InGaN2 (P3m1, no. 156), at p = 6 GPa
functional: revTPSS
computed E_gap: 0.2 eV
measured: In0.5Ga0.5N (alloy, wurtzite, P63mc): band gap 1.75 eV (film, 295 K, optical absorption)

MgZn3S4 (Cm, no. 8)
functional: SevenNet-l3i5+D3(BJ) (machine-learned potential)
formation energy per atom: -1.0 eV/atom

Co4SiGe3 (Cm, no. 8)
functional: MACE-MPA-0 (machine-learned potential)
formation energy per atom: -0.3 eV/atom

SrSnO3 (P4/mbm, no. 127)
functional: MACE-MPA-0 (machine-learned potential)
relative total energy (Pm-3m phase taken as zero): -28.48 meV atom⁻¹